Co3YB2 (space group P6/mmm, hexagonal), no spin | r2SCAN | theoretical density: 7.45 g/cc | atomisation energy per atom: 5.50 eV/atom | total DOS at the Fermi energy: 0.55 per eV per atom
B2 RhGd | PBE | atomic volume: 20.8 Å3/atom; vs experimental value: volume = 20.27 Å³/atom (diffraction)
ThCr2Si2-type LaCo2P2 (space group I4/mmm) | r2SCAN | ΔE_f: -1.01 eV/atom
cubic perovskite NiRbF3, start: HSE06 | spin-polarised G0W0@HSE06 | HSE06+G0W0 offset of the lowest empty d level above the conduction band minimum: 0.00 eV
PdFe6LiN2 (space group Cm, monoclinic) | r2SCAN | ΔE_f: -0.16 eV/atom
PtBaSi (space group P2_13, cubic) | the RPA on formation and cohesion (on PBEsol's orbitals) | RPA formation energy: -0.97 eV/atom
Y2Cu2In (space group P4/mbm), element: H | r2SCAN | avg. E_bind of H inserted into the host: 0.69 eV
WMnCdBr7 (space group C222_1, orthorhombic) | r2SCAN+U+rVV10 | atomic volume: 29.3 Å3/atom
Al4ZrC4 (space group P-3m1, trigonal) | r2SCAN | theoretical density: 3.86 g/cc | energy relative to competing phases: 19 meV atom⁻¹ | atomisation energy per atom: 6.00 eV/atom | total DOS at the Fermi energy: 0.08 per eV per atom
PtBaN (space group Cmcm, orthorhombic) | r2SCAN+rVV10 (remark: the magnetic order is undecided) | largest atom-resolved magnetic moment: 0.15 Bohr magnetons | μ_0M: 0.05 T | absolute spin polarisation at the Fermi level: 3 % | FM stabilisation energy against the most favourable competing order: 3 meV per magnetic atom
CsHSO4 (space group P21) | r2SCAN+rVV10 | theoretical hydrostatic band-gap deformation potential (∂E_g/∂ ln V): -4.67 eV | band gap pressure coefficient: 218.8 meV per GPa | theoretical hydrostatic deformation potential of the lowest direct gap (dE_g^dir/dlnV): -4.67 eV
MnBiO3 (space group Cc, monoclinic) | r2SCAN+U | net magnetic moment μ: 0.80 μB/atom; vs experimental value: MnBiO3 (monoclinic perovskite, C2/c): saturation moment per atom = 0.78 μB (ceramic, 5 K, magnetization)
TiCrP (space group Pnma) | r2SCAN | theoretical density: 5.43 g/cc | energy relative to competing phases: -68 meV atom⁻¹ | atomisation energy per atom: 4.80 eV/atom | total DOS at the Fermi energy: 0.27 per eV per atom
MgP4 (space group P4_12_12, tetragonal) | DD-r2SCANH | theoretical band gap E_g: 2.22 eV
Mn4Co3S6Br2 (space group P-4m2, tetragonal) | r2SCAN+rVV10 | atomic volume: 21.2 Å3/atom
Ba2Ag2Se3 (space group R-3m, rhombohedral) | PBE | net magnetic moment μ: 0.00 μB/atom